Calculated properties

According to GGA-PBEsol, the scandium aluminum gallium nitride Sc₅AlGaN₇ in R3m ((0001)-plane biaxial strain: -1%) has a mean atomic volume of 10.4 Å³/atom.

At the HSE level, B₂GeHgO₆ in R-3 ((11-20)-plane biaxial strain: -2.25%) shows a calculated smallest direct gap of 4.165 eV.

At the r2SCAN+D3(BJ) level, Nb2CS2 in R-3m (+0.8% uniaxial strain along [11-20]) shows a unit-cell parameter c of 25.39 angstrom, a D_calc of 5.493 g cm⁻³, a ⟨d_NN⟩ of 2.332 angstrom, a minimum first-shell distance around Nb of 2.230 angstrom, a d_max from Nb to its first coordination shell of 2.487 angstrom and a mean lateral strain ε_lat of -0.211 %. When unstrained Nb2CS2 (R-3m) is measured, a = 3.274, c = 25.465 Å (diffraction).

At the PET-OMat-S (machine-learned potential) level, intermetallic FeCoNi₄ in P2₁/m (remark: without LO-TO splitting) shows a top zone-centre optical mode of 277 1/cm.

At the r²SCAN level, intermetallic VFeCoPd in Pmmm (remark: doubtful) shows a VRH Poisson's ratio of 0.243, a longitudinal wave velocity of the polycrystalline aggregate of 5.806 km/s, a shear sound speed (polycrystalline) of 3.384 km/s and a θ_D from elastic constants of 477.6 K.

According to MACE-MPA-0 (machine-learned potential), the lanthanum thallium sulfide LaTlS₂ in R-3m (at the lattice parameters of LaTlSe₂) has a bulk modulus K of 26 GPa.

At the vdW-DF2 level, antifluorite magnesium germanide ((111)-plane biaxial strain: +1%) shows a total energy per atom referenced to zero strain of 1.388 meV/atom and an average in-plane stress (tensile positive) of 0.989 GPa.

According to HSE, calcium selenite in P2₁/c ((010)-plane biaxial strain: -1.5%) has a calculated band-gap energy of 5.83 eV.

At the GGA-PBEsol level, the sodium lithium cobalt hydride Na₂LiCoH₆ in Fm-3m shows a min. optical phonon freq. at Γ (imag. as negative) of 182.1 1/cm.

According to HSE, Ca₃GeHfO₇ in I4mm has a calculated band-gap energy of 4.62 eV.

At the HSE level, Be₂N₃P in Cmc2₁ shows a calculated smallest direct gap of 6.542 eV.

According to BEEF-vdW, intermetallic Sr₃Rh₇Cu₂ in R-3m has a density of electronic states g(E) within roughly 0.4 eV on either side of the Fermi level of 1.166 states/eV per atom.

According to r2SCAN+D3(BJ), S₁₁SeTa₄ in Pm ((010)-plane biaxial strain: -1%) has a unit-cell parameter a of 9.374 angstrom, a cell length b of 3.403 angstrom, a unit-cell parameter c of 9.724 angstrom, a D_calc of 6.467 g cm⁻³, a ⟨d_NN⟩ of 2.461 angstrom and a minimum first-shell distance around Se of 2.431 angstrom.

At the GGA-PBEsol level, the scandium sodium vanadium oxide ScNaV₂O₇ in C2 shows a mean atomic volume of 13.6 Å³/atom.

According to r²SCAN, intermetallic CsRbCd₂Bi₂ in P4mm has a min. optical phonon freq. at Γ (imag. as negative) of 11.88 1/cm.

At the r²SCAN level, FeSi-type SbZr shows a heat of formation of -0.81 eV/atom.

According to HSE, Pt4Ni3PdAu4Al4 in I4mm has a density of electronic states g(E) within roughly 0.4 eV on either side of the Fermi level of 0.245 states/eV per atom.

At the HSE level, an isolated sheet of magnesium chloride (remark: without LO-TO splitting) shows a top zone-centre optical mode of 397 1/cm.

At the SevenNet-l3i5 (machine-learned potential) level, NO₂PbTa in P4/mmm (at the lattice parameters of BaTaNO₂) shows a Voigt–Reuss–Hill shear modulus of 92.06 GPa, a Hill-averaged Young's modulus of 233.7 GPa, a stiffness matrix element C11 of 293.0 GPa, a stiffness matrix element C12 of 91.06 GPa, a stiffness matrix element C13 of 95.69 GPa and a stiffness matrix element C33 of 377.2 GPa.

At the GGA-PBEsol level, the iron aluminum gallium boride Fe₆AlGaB in P-6 (nonmagnetic calculation) shows a mean atomic volume of 10.3 Å³/atom.

At the WC level, intermetallic CrCo₄ in I4/m (remark: doubtful: the run may have ended in a false, metastable or unconverged electronic or spin state) shows a density of electronic states g(E) within roughly 0.2 eV on either side of the Fermi level of 1.863 states/eV per atom and a largest local spin magnetic moment μ_spin of 0.000 Bohr magnetons.

According to HSE, Cs₂H₆Si in Fm-3m has a unit-cell parameter a of 8.537 angstrom, a D_calc of 3.202 g cm⁻³ and a ⟨d_NN⟩ of 1.930 angstrom.

At the GGA-PBEsol level, the strontium iridium silicide SrIr₂Si₂ in I4/mmm shows a bulk modulus K of 127 GPa.

At the MACE-MPA-0 (machine-learned potential) level, intermetallic MnAu₄Cd₃ in I4/mmm shows a mean atomic volume of 18.8 Å³/atom.

According to BEEF-vdW, the potassium gold selenide KAuSe in Cmcm has a mean atomic volume of 32.6 Å³/atom. When KAuSe (Cmcm) is measured, the volume is 29.27 Å³/atom (diffraction).

According to GGA-PBEsol, CsNiIrCl6 in P312 (remark: without LO-TO splitting) has a top zone-centre optical mode of 338 1/cm.

According to MACE-MPA-0 (machine-learned potential), In3Y3RhCuZn in P-62c has a min. optical phonon freq. at Γ (imag. as negative) of 57.62 1/cm.

At the MACE-MPA-0 (machine-learned potential) level, the rubidium sodium zinc oxide RbNaZn₃O₄ in Cm shows a bulk modulus K of 72 GPa.

At the SevenNet-l3i5 (machine-learned potential) level, intermetallic TaCo₄Al₃ in I4/mmm shows a mean atomic volume of 12.5 Å³/atom.

At the r²SCAN level, CoPt2Cu3 in Pmmm (+1% biaxial strain in the (001) plane) shows a mean atomic volume of 13.0 Å³/atom.

According to GGA-PBEsol, chalcopyrite zinc silicon arsenide has a direction-averaged hole mass m_h (harmonic mean) of 0.151 mₑ.

According to PBEsol+DMFT, Rb2MnH4 in I4/mmm (on the lattice of Rb2MgH4) has a highest long-lived on-site d-electron moment in the paramagnetic (PM) phase of 3.993 Bohr magnetons and a largest unscreened (instantaneous) d-shell local moment of 4.070 Bohr magnetons.